With HSE06, we obtain for rhombohedral BeAlPTe [R3m] a cell volume per atom of 21.4 Å^3/atom.
In experiments on TlBO2 (P41), the volume is 15.91 Å³/atom (diffraction). With r2SCAN, we obtain for rhombohedral TlBO2 [R-3c] a cell volume per atom of 15.7 Å^3/atom.
With r²SCAN+rVV10, we obtain for SrN2 [I4/mmm] a cell volume per atom of 15.2 Å^3/atom.
With r2SCAN, we obtain for Tb2Au2In [P4/mbm] a cell volume per atom of 23.4 Å^3/atom.
With r2SCAN, we obtain for TiBeC [P63/mmc] a cell volume per atom of 8.6 Å^3/atom.
Calculations on rhombohedral BaLaMgAuO6 [R3] with r2SCAN yield a cell volume per atom of 13.0 Å^3/atom.
Calculations on rhombohedral GdLuO3 [R-3] with HSE06 yield a cell volume per atom of 14.5 Å^3/atom.
Calculations on orthorhombic MgBe5As2Se3 [Imm2] with r²SCAN+rVV10 yield a cell volume per atom of 17.4 Å^3/atom.
Calculations on orthorhombic Ba3TiO5 [Amm2] with r2SCAN yield a cell volume per atom of 16.7 Å^3/atom.
Calculations on trigonal YTiTaO6 [P-3] with r²SCANh yield a cell volume per atom of 12.4 Å^3/atom.
Calculations on orthorhombic Mn5Co6Ge [Immm] with r2SCAN yield a cell volume per atom of 11.5 Å^3/atom.
Calculations on cubic Ba2MgTaO6 [Fm-3m] with r²SCAN+rVV10 yield a cell volume per atom of 13.6 Å^3/atom.
Calculations on ScMnCo4Al2 [R-3m] with r2SCAN yield a cell volume per atom of 12.2 Å^3/atom.
Calculations on Ga2Te5 [Cmc21] with r²SCAN+rVV10 yield a cell volume per atom of 32.4 Å^3/atom.
With r2SCAN, we obtain for cubic Ta3Fe3O [Fd-3m] a cell volume per atom of 13.2 Å^3/atom.
With r²SCAN+U+rVV10, we obtain for tetragonal TiF4 [I4/mmm] (no spin) a cell volume per atom of 11.8 Å^3/atom.
Calculations on Ba(IO3)2 [C2] with r²SCAN+rVV10 yield a cell volume per atom of 18.8 Å^3/atom.
Calculations on orthorhombic Sc2HfAu3 [Cmmm] (no spin) with r2SCAN yield a cell volume per atom of 19.4 Å^3/atom.
With r2SCAN, we obtain for hexagonal ordered In0.5Ga0.5Te [P63mc] a cell volume per atom of 34.5 Å^3/atom.
With r²SCAN+rVV10, we obtain for orthorhombic YAlSi2 [Cmcm] a cell volume per atom of 18.2 Å^3/atom.
Calculations on monoclinic K3Sr5ThF17 [Pm] with r2SCAN yield a cell volume per atom of 16.0 Å^3/atom.
With r²SCAN+rVV10, we obtain for cubic Ba3GeO [Pm-3m] a cell volume per atom of 30.6 Å^3/atom.
With r2SCAN, we obtain for ScMoC2 [P63/mmc] a cell volume per atom of 11.1 Å^3/atom.
With r²SCAN+rVV10, we obtain for trigonal Hg3HfTe2Br6 [P-3m1] a cell volume per atom of 33.3 Å^3/atom.